DFT results

When tetragonal HfNbO4 [I4_1md] is calculated with hybrid DFT (HSE06), the calculated least direct gap is 1.51 eV. We ran hybrid DFT (HSE06) on Pb4TiO6 [Cc] and found that its calculated least direct gap is 3.44 eV, its calculated band gap with spin-orbit coupling is 3.01 eV, its density is 7.41 g/cm³ and its energy above competing phases is 85 meV/atom. We ran hybrid DFT (HSE06) on triclinic SrCa3La2Sb2O12 [P1] and found that its calculated least direct gap is 6.00 eV, its calculated band gap with spin-orbit coupling is 5.76 eV, its density is 5.52 g/cm³ and its energy above competing phases is -14 meV/atom. We ran hybrid DFT (HSE06) on Zn2(BO3)(OH) [P21] and found that its calculated least direct gap is 5.27 eV. As measured, it has a band gap of 5.33 eV (powder, 295 K, diffuse reflectance).